Simulation summary

GaSc5N6 (P2/m) by HSE03 -> calculated band-gap energy 1.11 eV
In2Hg3S6 (P3m1) by rev-vdW-DF2 -> V/N 25.4 Å³/atom
MoTaV2Si4 (Pmm2) by AM05 -> average DOS within approximately ±0.2 eV of the Fermi level 0.618 states/eV per atom
ordered TiGe0.5Si1.5 (P2/c), +3% biaxial strain parallel to (001) by rSCAN -> average DOS within approximately ±0.4 eV of the Fermi level 0.345 states/eV per atom
ordered Mg0.25Cd0.5Zn0.25Se (Amm2), ε_[100] = -2.4%, uniaxial by PBEsol -> cell parameter a 4.094 Å, cell parameter along the b axis 8.410 Å, c-axis lattice parameter 12.05 Å, theoretical density 5.044 g/cm³, average nearest-neighbour interatomic distance 2.517 Å, minimum first-shell coordination distance d_min of Cd 2.609 Å
ordered Si2Ge0.5Sn0.5C (Cm) by LDA (remark: doubtful: it includes the strain energy of another functional's geometry) -> formation energy from the elements 0.46 eV per atom
WNbSe2Te2 (P3m1) by LDA -> V/N 22.3 Å³/atom
Cu3Ni (R-3m), -2% biaxial strain parallel to (0001) by MEAM (force field) -> V/N 11.2 Å³/atom
VRb2As (P212121) by PBE -> net magnetic moment μ 0.00 μB/atom
HfSe2 (P63/mmc) by PBE+D3(BJ) -> theoretical density 7.706 g/cm³, average nearest-neighbour interatomic distance 2.685 Å, cell parameter a 3.632 Å, c-axis lattice parameter 12.70 Å, minimum Hf–neighbor distance d_min 2.685 Å; vs lab value: HfSe2 (P-3m1): density = 7.46 g/cm³
Ni9PtFeMn (P4mm) by r2SCAN -> net magnetic moment μ 1.13 μB/atom
LaH2F (P6/mmm), -2% uniaxial strain along [11-20] by HSE06@PBE -> calculated band-gap energy 3.15 eV
ordered W0.5Mo0.5Se2 (P-6m2), -2.4% biaxial strain parallel to (0001) by LDA -> strain energy E_s 18.37 meV per atom, half-trace of the in-plane stress tensor (compression negative) -6.343 GPa
Al3TiN4 (P-43m) by SevenNet-l3i5 (machine-learned potential) -> Voigt–Reuss–Hill shear modulus 71.37 GPa, Hill-averaged Young's modulus 185.3 GPa, elastic stiffness coefficient c11 210.0 GPa, elastic stiffness coefficient c12 124.8 GPa, elastic stiffness coefficient c44 100.8 GPa, Poisson's ratio (Hill) 0.298
GeSi3C3Sn (Pm) by PET-MAD-S 1.6 (machine-learned potential) -> bulk modulus B_0 98 GPa
GeSi5C6 (P3m1), same cell size and shape as SnSi5C6 by PBE+rVV10L -> calculated E_g^dir 3.063 eV
ScIn3O6 (R3), same cell size and shape as Y3ScO6 by PBEsol -> average nearest-neighbour interatomic distance 2.168 Å, average In-site bond length (6 nearest neighbors) 2.255 Å
BaSrHf2O6 (Fm-3m), -2.4% biaxial strain in the (001) plane by PBE -> calculated band-gap energy 3.59 eV
SiI3 (C2/m), on the lattice of SiBr3 by r²SCAN+D3(BJ) -> average nearest-neighbour interatomic distance 2.383 Å, average I-site bond length (first coordination sphere) 2.411 Å
ZnAl2SnN4 (Pm) by WC -> electron effective mass m* 0.17 m₀
ordered Al0.5Ga0.5PS4 (C2) by PBEsol -> average S-site bond length (first coordination sphere) 2.057 Å
MnP-type NiSi (Pnma), at 3 GPa by r2SCAN -> V/N 11.7 Å³/atom; vs lab value: NiSi (Pnma) at ambient pressure: volume = 12.10 Å³/atom (diffraction)
K3Cl2Br (P-6m2) by PBE -> theoretical density 2.191 g/cm³, average nearest-neighbour interatomic distance 3.220 Å, cell parameter a 4.440 Å, c-axis lattice parameter 11.90 Å, average K-site bond length (6 nearest neighbors) 3.242 Å
NaAgTa2O6 (R3) by GW (G0W0 from PBE) -> calculated band-gap energy 3.48 eV
AlAuTe2 (P3m1), -3.6% biaxial strain parallel to (0001) by MACE-MPA-0 (machine-learned potential) -> V/N 30.4 Å³/atom
GeZrO3 (I4/m), P = 1.5 GPa by r²SCAN+rVV10 -> V/N 14.5 Å³/atom
ordered W0.75Mo0.25Se2 (Imm2), -4.5% biaxial strain parallel to (010) by GFN1-xTB (tight binding) (remark: doubtful) -> electron effective mass m* 0.47 m₀
ordered HgTe0.5S0.5 (P-4m2) by PET-OMAD-S (machine-learned potential) -> V/N 29.8 Å³/atom
Zn4CuO5 (I-4m2) by PBEsol -> formation energy from the elements -1.25 eV per atom
FePt (R-3m) by PBEsol -> V/N 13.6 Å³/atom; vs lab value: FePt (P4/mmm): volume = 13.80 Å³/atom (diffraction)
NbNiSi (F-43m) by MACE-MPA-0 (machine-learned potential) -> V/N 15.1 Å³/atom
CdZn3S4 (P3m1), +1.5% biaxial strain in the (10-10) plane by Stillinger-Weber (force field) -> strain energy E_s 3.782 meV per atom, half-trace of the in-plane stress tensor (compression negative) 1.877 GPa